Simulation summary

crystal  space group  case  theory  remark  net magnetization [Bohr magnetons per atom]  experimental value
TiFeSi2  Fm-3m, No. 225  on the lattice of MnFeSi2  DFT (LDA)  doubtful: the run may have ended in a false, metastable or unconverged electronic or spin state  0.00  -
VRe2  Fd-3m, No. 227  -  DFT-HSE06  -  0.61  -
CrAu5  C2/m, No. 12  -  BEEF-vdW  -  0.00  -
La3FeInS7  P63  -  DFT-PBEsol  not the ground state  0.33  -
Cs2KVBr6  Fm-3m, No. 225  spins ferromagnetic  DFT (LDA)  -  0.20  -
MnLi2SiTe4  I-42m, No. 121  on the lattice of MgLi2SiTe4  DFT-HSE06  -  0.62  -
Mg2VPN4  Fmm2  -  DFT-HSE06  -  0.00  -
Cr4Fe  I4/m  -  DFT-PBEsol  -  0.32  -
RhCo3Ni2Ga6  I4/mmm, No. 139  -  DFT-HSE06  -  0.37  -
chromium ditelluride  C2/m, No. 12  spins 120° spiral  DFT-PBEsol  -  0.00  CrTe2 (P-3m1): saturation moment per atom 0.7 μB (magnetisation)
gadolinium dicarbide  C2/m, No. 12  -  r2SCAN+SOC  -  2.32  -
Ti3Ag3Pd2  R-3m, No. 166  -  DFT-PBEsol  -  0.04  -
CoPd3  P4/nmm  -  DFT (LDA)  -  0.56  CoPd3 (alloy, Fm-3m): saturation moment per atom 0.85 μB (magnetic induction)
FeMnAl2  P4/mmm  -  DFT-PBEsol  -  0.62  FeMnAl2 (alloy, Pm-3m): saturation moment per atom 0.44 μB (2 K, SQUID)
Nd2MnIr4As3  P-4m2  -  DFT-HSE06  -  1.04  -
Fe3Pd4  C2/m  -  DFT-r2SCAN  -  1.51  -
TiNi7  P-6m2, No. 187  -  DFT-r2SCAN  -  0.31  -
CuGa4MnSe8  R3m, No. 160  on the lattice of CuIn4MnSe8  DFT-r2SCAN  -  0.28  -
FeCo3Pd  P1  P1 order  DFT-r2SCAN  -  1.73  -
GdLiS2  R-3m, No. 166  on the lattice of GdInS2  DFT-PBEsol  -  1.75  -
USn  R-3m, No. 166  +1.6% uniaxial strain along [0001]  DFT-HSE06  doubtful: it relaxed to a cell whose proportions differ from the given one's by over 8%  1.08  -
VSn4Te10  P-3m1, No. 164  -  rVV10  -  0.12  -
UCuAs2  P4/nmm, No. 129  -  DFT-r2SCAN  -  0.58  saturation moment per atom 0.3175 μB (single crystal, magnetisation)
Nb3NiO8  Cm, No. 8  -  DFT-PBEsol  -  0.16  -
CsCuCoS2  I-4m2, No. 119  +4.5% uniaxial strain along [001]  DFT-r2SCAN  -  0.60  -
LiMnAu2  Fm-3m, No. 225  spins parallel  DFT (LDA)  -  1.04  -
Ta3Co4Cu  Pmmm, No. 47  -  DFT-PBEsol  -  0.10  -
ordered FeSi0.5Ge0.5  P2_1, No. 4  -  DFT-HSE06  -  0.97  FeSi0.5Ge0.5 (alloy, P213): saturation moment per atom 0.1 μB (polycrystal, spontaneous moment)
MnAu8Cu2  C2/m, No. 12  +1.5% biaxial strain in the (100) plane, other dimensions held  HSEsol  -  0.41  -
LiNdSe2  R-3m, No. 166  -  DFT-HSE06  -  0.75  -
MnV5B8  C2  -  DFT-PBEsol  -  0.09  -
Cs2CrOBr5  I4mm, No. 107  -  DFT-r2SCAN  -  0.11  -